DFT results

## ordered W₀.₂Mo₀.₈ in Fmmm, No. 69
DFT (PBEsol) results
lattice parameter a: 3.138 Å
unit cell dimension b: 4.439 Å
lattice parameter c: 22.16 Å
crystallographic density D_x: 12.21 g/cm³
mean nearest-neighbour (NN) spacing: 2.712 Å
closest atom–atom distance: 2.709 Å

## ordered Zr₀.₅Ti₀.₅S₂ in Cmmm, No. 65
DFT (PBEsol) results
lattice parameter a: 8.405 Å
unit cell dimension b: 8.466 Å
lattice parameter c: 3.509 Å
crystallographic density D_x: 3.556 g/cm³
mean nearest-neighbour (NN) spacing: 2.426 Å
average distance d_avg from S to the 3 nearest atoms: 2.466 Å

## HfZr2Ti3N6 in Cm, S substituting for N (next to 1 Hf, 3 Ti and 2 Zr), 4.17% S
r2SCAN meta-GGA results
lattice parameter a: 13.74 Å
unit cell dimension b: 3.147 Å
lattice parameter c: 6.282 Å
doped-site bond distance d_avg, averaged over the 6 nearest neighbours: 2.424 Å
ΔV/V (per-atom volumes): 2.306 %

## Mg6ZnS7 in R-3m
DFT (PBE) results
lattice parameter a: 3.687 Å
lattice parameter c: 63.16 Å

## YSc₂Al₂N₅ in R3m, No. 160, point defect C(N) (site 2 of 5), 20% C doping
DFT (PBE) results
lattice parameter a: 3.145 Å
lattice parameter c: 39.09 Å
doped-site bond distance d_avg, averaged over the 6 nearest neighbours: 2.382 Å
ΔV/V (per-atom volumes): 2.156 %

## iridium tribromide (IrBr₃) in C2/m, No. 12
r2SCAN+D3(BJ) results
lattice parameter a: 6.361 Å
unit cell dimension b: 11.02 Å
lattice parameter c: 6.343 Å
crystallographic density D_x: 6.798 g/cm³
mean nearest-neighbour (NN) spacing: 2.491 Å
β (conventional cell): 108.4 °
lab value: a = 6.3, b = 10.98, c = 6.34 Å (X-ray diffraction, on the paper's own axes), density = 6.82 g/cm³ (monoclinic, 298 K)

## ferroelectric LiTaO3 in R3c, N substituting for O, 4.17% N
DFT (PBEsol) results
lattice parameter a: 5.152 Å
lattice parameter c: 13.81 Å
doped-site bond distance d_avg, averaged over the 4 nearest neighbours: 2.124 Å
ΔV/V (per-atom volumes): 0.546 %

## Sc₄Y₃N₇ in C2/m, No. 12, point defect Mn(Sc) (site 1 of 2), 1 out of 12
DFT (PBEsol) results
lattice parameter a: 10.83 Å
unit cell dimension b: 3.280 Å
lattice parameter c: 9.786 Å
doped-site bond distance d_avg, averaged over the 6 nearest neighbours: 2.174 Å
ΔV/V (per-atom volumes): -1.419 %

## Ba₃ZrTi₂O₉ in Cmm2, No. 35, point defect F(O) (next to 2 Ti), 1 out of 18
DFT (PBEsol) results
lattice parameter a: 5.742 Å
unit cell dimension b: 17.21 Å
lattice parameter c: 4.107 Å
doped-site bond distance d_avg, averaged over the 2 nearest neighbours: 2.176 Å
ΔV/V (per-atom volumes): 0.200 %

## ThTc2Si2 in I4/mmm, Ge substituting for Si, under +1.6% of biaxial strain in the (001) plane (on the ordered crystal's own axes), 1 in 10
DFT (PBEsol) results
lattice parameter a: 4.259 Å
lattice parameter c: 9.684 Å
doped-site bond distance d_avg, averaged over the 5 nearest neighbours: 2.493 Å
ΔV/V (per-atom volumes): 0.515 %

## ScGe₂SbSe₅, point defect Bi(Se) (next to 6 Ge) in a sheet, 20% Bi doping
DFT (PBEsol) results
lattice parameter a: 3.911 Å
thickness t measured between outermost atomic centres: 13.74 Å
doped-site bond distance d_avg, averaged over the 6 nearest neighbours: 2.995 Å
per-atom area change ΔA/A_0: -0.475 %

## Hf₂ZrSe₃Te₃ in Cm, No. 8, point defect As(Te) (next to 3 Hf), 11.1% As doping
PBE+D3(BJ) results
lattice parameter a: 14.27 Å
unit cell dimension b: 3.788 Å
lattice parameter c: 9.098 Å
doped-site bond distance d_avg, averaged over the 3 nearest neighbours: 2.641 Å
ΔV/V (per-atom volumes): -2.292 %

## ordered Sn₀.₇₅Ge₀.₂₅Te in Cm, No. 8, point defect As(Te) (site 2 of 3), biaxially strained by +1.2% in the (10-10) plane ({211} in cubic notation), 25% replaced by arsenic
DFT (PBEsol) results
lattice parameter a: 8.588 Å
unit cell dimension b: 8.865 Å
lattice parameter c: 6.087 Å
doped-site bond distance d_avg, averaged over the 6 nearest neighbours: 3.076 Å
ΔV/V (per-atom volumes): -5.062 %

## TiHfCN in R3m, No. 160, point defect Na(Hf), 1 out of 7
DFT (PBE) results
lattice parameter a: 3.150 Å
lattice parameter c: 15.46 Å
doped-site bond distance d_avg, averaged over the 6 nearest neighbours: 2.350 Å
ΔV/V (per-atom volumes): -0.052 %

## Y₄P₂S₃ in P-6m2, No. 187, point defect F(S), 1 out of 9
DFT-LDA results
lattice parameter a: 7.948 Å
lattice parameter c: 3.737 Å
doped-site bond distance d_avg, averaged over the 4 nearest neighbours: 2.400 Å
ΔV/V (per-atom volumes): -3.616 %

## D022 titanium trialuminide, point defect Hf(Ti), 1 out of 9
r2SCAN meta-GGA results
lattice parameter a: 3.834 Å
lattice parameter c: 8.589 Å
doped-site bond distance d_avg, averaged over the 12 nearest neighbours: 2.853 Å
ΔV/V (per-atom volumes): 1.025 %